{"formula": "Mg4TiSiO8", "sg": "F-43m", "xc": "r²SCAN", "volume [Å³/atom]": 10.0}
{"formula": "monoclinic NbTaAlYO₈", "sg": "No. 3", "xc": "GGA-PBE", "volume [Å³/atom]": 11.8}
{"formula": "orthorhombic ZrSi₃O₈", "sg": "No. 42", "xc": "rigid-ion Morse (force field)", "volume [Å³/atom]": 21.2}
{"formula": "trigonal ScYCe₂O₆", "sg": "No. 156", "case": "at 4 GPa", "xc": "CHGNet 0.3.0 (machine-learned potential)", "volume [Å³/atom]": 13.6}
{"formula": "monoclinic ordered Al₁.₇₅In₀.₂₅NP", "sg": "No. 8", "case": "+3% biaxial strain in the (010) plane", "xc": "PET-MAD-S 1.6 (machine-learned potential)", "volume [Å³/atom]": 16.0}
{"formula": "hexagonal ReSSe", "sg": "No. 187", "xc": "PBE+D3(BJ)", "volume [Å³/atom]": 17.9}
{"formula": "YVCoAu", "sg": "Amm2", "case": "at 5 GPa", "xc": "SevenNet-0 (machine-learned potential)", "volume [Å³/atom]": 18.0}
{"formula": "Pt2Hg2O7", "sg": "Fd-3m", "case": "-1% uniaxial strain along [001]", "xc": "GGA-PBE", "volume [Å³/atom]": 12.5}
{"formula": "wurtzite GeC", "sg": "No. 186", "case": "started as wurtzite", "xc": "PBEsol+D3(BJ)", "volume [Å³/atom]": 11.8}
{"formula": "cubic LaAs", "sg": "No. 216", "xc": "r²SCAN", "volume [Å³/atom]": 39.2, "lab value": "LaAs (Fm-3m): volume = 28.72 Å³/atom (diffraction)"}
{"formula": "SnTiS2Te2", "sg": "Pm", "xc": "PBE+D3(BJ)", "volume [Å³/atom]": 25.1}
{"formula": "tetragonal ordered ZnS₀.₈Te₀.₂", "sg": "No. 119", "case": "-4.5% biaxial strain in the (001) plane", "xc": "SevenNet-l3i5 (machine-learned potential)", "volume [Å³/atom]": 21.1}
{"formula": "chalcopyrite MgSiN2", "sg": "I-42d", "xc": "GGA-PBE", "volume [Å³/atom]": 10.9}
{"formula": "CdPbS2", "sg": "P3m1", "xc": "GGA-PBE", "volume [Å³/atom]": 30.7}
{"formula": "TiNbGe2Si2", "sg": "C2", "case": "-1.6% biaxial strain in the (100) plane", "xc": "PET-MAD-S 1.6 (machine-learned potential)", "volume [Å³/atom]": 14.7}
{"formula": "orthorhombic Zr₂Ni₄Si₄Ge", "sg": "No. 72", "xc": "GGA-PBE", "volume [Å³/atom]": 14.0}